compound & symmetry & system & measured & theory & remark & result \\
\hline
Ca3Si4 & Immm & - & - & r²SCAN & - & average volume per atom 22.3 Å^3/atom \\
ZrNi4Pd & F-43m & (111) surface & - & r²SCAN & on the Pd side of (111), O next to Ni and Zr, H to Ni, Pd and Zr & adsorption energy ΔE_ads of H2O dissociated into neighboring fragments, calculated with r2SCAN -2.06 eV \\
ZnAl4As4Se & R3m & neutral Se vacancy & - & r²SCAN & - & total magnetic moment change ΔM upon vacancy formation 0.00 Bohr magnetons \\
La6Ir3Ga & P21/m & - & - & r²SCAN & - & G-modulus 15 GPa; Young's modulus (Y) 42 GPa \\
lanthanum(III) tungstate & Pbcn & - & - & r²SCAN & - & G-modulus 10 GPa; Young's modulus (Y) 28 GPa \\
Pd12Au6Sn & R-3 & (0001) facet & - & r²SCAN & - & E_vac − E_F 5.22 eV \\
Zr4CN3 & R-3m & - & - & r²SCAN & - & crystal density 7.05 g/cm³; ΔE vs. competing phases 14 meV per atom; E_coh 7.32 eV per atom; N(E_F) 0.29 per eV per atom \\
MgHgO2 & R-3m & (01-12) surface & - & r²SCAN+rVV10 & - & E_surf 0.62 J m-2 \\
Fe4Co8Ga3Ge & R-3m & - & - & r²SCAN & - & crystal density 8.87 g/cm³; ΔE vs. competing phases -1 meV per atom; E_coh 4.55 eV per atom; N(E_F) 0.26 per eV per atom \\
bcc niobium metal & - & - & volume = 18.07 Å³/atom (diffraction) & PBEsol & - & average volume per atom 17.5 Å^3/atom \\
delafossite copper scandium oxide & R-3m & - & - & r²SCAN+rVV10 & - & K_0 153 GPa \\
Cu4In3AlSe8 & P1 & - & CuIn0.75Al0.25Se2 (alloy, I-42d): band gap = 1.2 eV (film, optical transmission) & HSE06 & - & calculated E_gap with SO coupling 1.04 eV \\
MgZn2Te3 & Cc & copper in an interstitial position (Cu(i)) & - & the study of a defect (r²SCAN+rVV10, against HSE06's band edges) & - & E_f(defect) at E_F = (E_V + E_C)/2 for the most favorable chemical potentials 1.49 eV; energy to form the interstitial from its elemental reservoir at a mid-gap Fermi level 1.49 eV \\
Tm3Pd4Ge4 & Immm & (001) facet & - & r²SCAN & - & E_surf 1.35 J m-2 \\
TlIn26P27 & F-43m & - & - & r²SCAN+rVV10 & - & magnetic moment per atom 0.00 μB/atom \\
ScNiP & Pnma & (112) facet, no spin & - & r²SCAN & - & E_surf 1.72 J m-2 \\
Cr3Ni12Zn & P4/mmm & - & - & r²SCAN & - & E_form 0.00 eV per atom \\
Li2TeS3 & P21/c & - & - & r²SCAN+rVV10 & - & average volume per atom 20.1 Å^3/atom \\
ZnNiMnO4 & Imma & - & - & r²SCAN+U & - & K_0 183 GPa \\
Cu2ZnSiSeS3 & P1 & - & - & the study of doping limits (r²SCAN, against HSE06's band edges) & - & p-type doping limit relative to the valence band maximum 0.33 eV; n-type doping limit (E_CBM − E_F) 1.62 eV; lower of the n-type and p-type doping limits 0.33 eV \\
AcGaN & P4/nmm & (110) surface & - & r²SCAN & - & E_surf 0.51 J m-2 \\
Ag2CdSiTeS3 & Cm & - & - & r²SCAN & - & E_form -0.46 eV per atom \\
LaMg4Ag2 & P4_2/mnm & - & - & r²SCAN+rVV10 & - & E_form -0.20 eV per atom \\
AgSbS & Pnma & - & - & HSE06 & - & average volume per atom 27.4 Å^3/atom \\